Simulation summary

MgBeZn₂O₄ (I4̄2m) was studied in r2SCAN, where its calculated electronic band gap equals 2.76 eV.

Within M06-2X, PtPdSe₄ (P2₁/c) (ε_biax = +3% in the (001) plane) is found to have a calculated electronic band gap of 2.98 eV.

Within PBEsol, ordered Cd₀.₇₅Hg₀.₂₅S₀.₅Te₀.₅ (P3m1) (uniaxial [0001] strain of -1%) is found to have a calculated electronic band gap of 0.00 eV.

LiCu₃TiSe₄ (P4̄3m) was studied in HISS, where its calculated electronic band gap equals 2.55 eV. Measurements on it find a band gap of 1.86 eV (powder, diffuse reflectance).

WMoS4 (P-6m2) (+4.5% biaxial strain in the (0001) plane, other dimensions held) was studied in vdW-DF-cx, where its calculated electronic band gap equals 0.26 eV. Experiment gives unstrained WMoS4 (alloy, P63/mmc) a band gap of 1.4 eV (photoluminescence at ambient conditions).

Within GW (G₀W₀@r2SCAN), Zn₃SSe₂ (I4̄m2) (ε_biax = +2.4% in the (001) plane) is found to have a calculated electronic band gap of 2.64 eV.

Within AM05, ordered Mg₀.₇₅Zn₀.₂₅S₀.₅Se₀.₂₅Te₀.₂₅ (Pm) is found to have a calculated electronic band gap of 2.04 eV.

Within PBEsol, Cs₂MoOF₅ (I4mm) (ε_biax = -2.4% in the (001) plane) is found to have a calculated electronic band gap of 0.96 eV.

Sr₂PbGe₃Sb₃As (Cm) was studied in B3LYP (remark: doubtful), where its calculated electronic band gap equals 0.66 eV.

Within LDA, MoRuIrO₆ (P3m1) (under biaxial strain of +1% in the (0001) plane, other dimensions fixed) is found to have a calculated electronic band gap of 0.00 eV.

Within GW (G₀W₀@r2SCAN), hexagonal close-packed argon (under an applied pressure of 2 GPa) is found to have a calculated electronic band gap of 13.44 eV. In experiments on Ar (fcc, Fm-3m) at ambient pressure, the band gap is 14.19 eV.

NaTl₃Br₄ (Cmmm) (uniaxial [010] strain of +3%) was studied in HSE06, where its calculated electronic band gap equals 2.82 eV.

Within HSE06, ordered In₀.₅Ga₀.₅P₀.₅As₀.₅ (P3m1) (with the lattice vectors of InAlPAs) is found to have a calculated electronic band gap of 1.10 eV.

Sr3La4O9 (R3) was studied in HSE06, where its calculated electronic band gap equals 4.68 eV.

Within TASK, CuAgIn₂S₂Se₂ (P1) is found to have a calculated electronic band gap of 0.85 eV.

TiNb2Ru3 (P4/mmm) was studied in optB88-vdW, where its calculated electronic band gap equals 0.00 eV.

AlSe (R3m) was studied in rev-vdW-DF2, where its calculated electronic band gap equals 1.14 eV.

Within LDA, 10H-carborundum (P3m1) (uniaxial [0001] strain of -0.5%) is found to have a calculated electronic band gap of 1.96 eV. Experimentally, unstrained SiC (α, P63mc) has a band gap of 2.9 eV (indirect, approximate).

HgGa2Se4 (P-42m) was studied in evGW0@r2SCAN, where its calculated electronic band gap equals 1.70 eV. As measured, HgGa2Se4 (I-4) has a band gap of 1.93 eV (a direct gap, at an unstated temperature).

ordered Mg₀.₂₅Hg₀.₂₅Cd₀.₅Te (Cm) was studied in AM05, where its calculated electronic band gap equals 0.50 eV.

Within TM, YNbO4 (C2/m) is found to have a calculated electronic band gap of 3.48 eV. In experiments on YNbO4 (monoclinic fergusonite, C2/c), the band gap is 4.56 eV (powder, 300 K, diffuse reflectance).

CaF2-type cobalt disilicide (sheared by +4.5% between the [110] and [001] axes) was studied in HSE03, where its calculated electronic band gap equals 0.00 eV.

Within TM, ordered Ba₂Sb₀.₇₅P₀.₂₅ (Amm2) is found to have a calculated electronic band gap of 0.00 eV.

ordered Mg₀.₆Zn₀.₄O (I4/mmm) was studied in GW (G₀W₀@PBEsol), where its calculated electronic band gap equals 4.07 eV.

Within PBEsol, HfNbN₂ (P6̄m2) (3/3 superlattice) is found to have a calculated electronic band gap of 0.00 eV.

Rb2HfBr6 (I4/m) was studied in B1WC, where its calculated electronic band gap equals 4.33 eV.

Within HSE06, Zr2BC (Amm2) is found to have a calculated electronic band gap of 0.00 eV.

ordered In₀.₈Ga₀.₂As₀.₂Sb₀.₈ (R3m) (under an applied pressure of 3 GPa) was studied in HISS (remark: doubtful), where its calculated electronic band gap equals 0.39 eV.

Within HSE06, BaSr₂O₃ (P3̄m1) is found to have a calculated electronic band gap of 4.18 eV.

beta-Al2TiO5 (Cmcm) was studied in B1WC, where its calculated electronic band gap equals 4.55 eV.

Within HSE06, KNaAg2C4N4 (P2/m) (at 8 GPa) is found to have a calculated electronic band gap of 3.50 eV.

Within TPSSh, AlGa2P2Sb (Cm) (+1% biaxial strain in the (100) plane) is found to have a calculated electronic band gap of 1.41 eV.